First-principles data

monoclinic CaCd(OH)4 (space group Pm) | r2SCAN+rVV10 | volume 9.9 Å³/atom
rhombohedral SrMgHf2O6 (space group R3) | PBE0 | volume 12.7 Å³/atom
LiCeBi2 (space group P4/nmm) | r2SCAN | volume 27.9 Å³/atom
tetragonal Tl3BaCl5 (space group P4/nmm) | r2SCAN+rVV10 | volume 29.5 Å³/atom
trigonal TiNbC (space group P3m1) | r2SCAN | volume 13.6 Å³/atom
rhombohedral LaAu3O3 (space group R-3c) | r2SCAN | volume 18.1 Å³/atom
triclinic RbBeB3O6 (space group P1) | r2SCAN+rVV10 | volume 11.9 Å³/atom
tetragonal RbClO4 (space group P4/nbm) | r2SCAN | volume 17.2 Å³/atom; vs experimental value: RbClO4 (Pnma): volume = 16.82 Å³/atom (diffraction)
LiCu3S2 (space group C2/m) | r2SCAN+rVV10 | volume 15.3 Å³/atom
rhombohedral Al3P3N8 (space group R-3m) | PBE | volume 8.5 Å³/atom
tetragonal SrZnI4 (space group I41/a) | HSEsol | volume 36.8 Å³/atom
rhombohedral Tl2Ba(SeO4)2 (space group R-3m) | r2SCAN | volume 17.0 Å³/atom